First-principles data

* fergusonite yttrium niobate (0 1 0), t$_{film}$ = 5.5 Å: PET-OMAD-S+D3(BJ) (machine-learned potential) surface energy 1.64 J/m²
* Ga$_{2}$AsN (P$\bar{4}$m2, tetragonal): rSCAN (remark: doubtful: it includes the strain energy of another functional's geometry) energy of mixing from GaN and GaAs in the F-43m structure 347.4 meV/atom
* WNbSe$_{2}$Te$_{2}$ (P3m1, trigonal), Cl at the Te position (site 1 of 4), 1/12 substitution: PBE+D3(BJ) lattice constant a 3.420 Å, lattice constant c 26.18 Å, mean distance from the doped site to its 3 nearest neighbours 2.490 Å, change in volume per atom -1.324 %
* Hf2ZrSSe5 (P3m1), Nb substituting for Hf (site 1 of 2), 1 in 14: BLYP net spin moment of the cell 1 μB, largest spin moment on one atom 0.440 μB
* Sn3GeO8 (Immm), neutral H interstitial, 24-atom cell, from the pure elements: DFT (PBEsol) (remark: doubtful: it includes the strain energy of another functional's geometry) formation energy 0.23 eV
* ZrBaGe$_{2}$ (1 0 0) (Pmn2$_{1}$, orthorhombic), t$_{film}$ = 5.8 Å: DFT (PBEsol) work function 2.58 eV
* Ta$_{3}$HfC$_{4}$ (Pm$\bar{3}$m, cubic), B at the C position (next to 6 Ta), 1/16 substitution: DFT (r2SCAN) (remark: doubtful) substitution energy -0.13 eV
* TiHf$_{2}$N$_{3}$ (0 0 1) (I4/mmm, tetragonal), t$_{film}$ = 6.7 Å: DFT (PBE) surface energy 1.18 J/m²
* AlBN2 (R3m), neutral Al-on-B antisite, 28-atom cell, from the pure elements: DFT (PBEsol) formation energy -1.23 eV
* Hf$_{2}$GeSiO$_{8}$ (I$\bar{4}$, tetragonal): DFT (PBE) electron effective mass 1.21 electron masses
* zirconium titanate (1 0 0) (Pmma, orthorhombic), t$_{film}$ = 9.7 Å: r²SCAN0 calculated band gap 4.86 eV; vs observed: bulk ZrTiO4 (alloy, Pbcn): band gap = 3.65 eV (diffuse reflectance at room temperature)
* wurtzite silver bromide (11$\bar{2}$0), t$_{film}$ = 8.7 Å: DFT (PBEsol) mean distance to the nearest neighbour 2.587 Å, distance between the film's outermost nuclei 6.629 Å, shortest distance between two atoms 2.557 Å
* perovskite AlTi$_{3}$C: DFT (PBE) density of states within about 0.4 eV of the Fermi level 0.637 states/eV per atom
* MoZrSe$_{2}$Te$_{2}$ (Pm, monoclinic): DFT (LDA) calculated band gap 0.00 eV
* CsCNS (1 0 0) (Pnma, orthorhombic), t$_{film}$ = 8.2 Å: HSE06@PBE calculated smallest direct gap 5.098 eV
* Sr2AgO4 (I4/mmm), (001) surface, 18.7 Å film: DFT (PBE) (remark: doubtful) density of states within about 0.2 eV of the Fermi level 0.184 states/eV per atom
* nickel diantimonide, slab model of the (100) surface, thickness ~10 Å, Pb replacing the outermost Sb atoms: DFT (PBEsol) work function 4.07 eV
* GaBP$_{2}$ (P$\bar{4}$m2, tetragonal), Fe at the Ga position, 1/8 substitution: DFT (PBE) substitution energy 0.38 eV
* TiHfN$_{2}$ (1 1 0) (P4/mmm, tetragonal), t$_{film}$ = 4.4 Å: PET-OMat-S (machine-learned potential) surface energy 1.16 J/m²
* WHfN$_{2}$ (11$\bar{2}$0) (P$\bar{6}$m2, hexagonal), t$_{film}$ = 4.4 Å: DFT (PBE) work function 4.00 eV
* monoclinic aluminum niobate (1 0 0), t$_{film}$ = 11.6 Å: DFT (PBE) ionization energy 7.77 eV
* In2GaAlP4 (P3m1), Hg substituting for Al, 1 in 4: DFT (r2SCAN) (remark: doubtful) net spin moment of the cell 0.000 μB, largest spin moment on one atom 0.000 μB
* CoFe (Cmmm), (010) surface, 10.0 Å film: DFT (LDA) work function 5.28 eV
* Pb$_{2}$SSe (1 0 0) (Pmn2$_{1}$, orthorhombic), t$_{film}$ = 4.3 Å: DFT (LDA) ionization energy 5.04 eV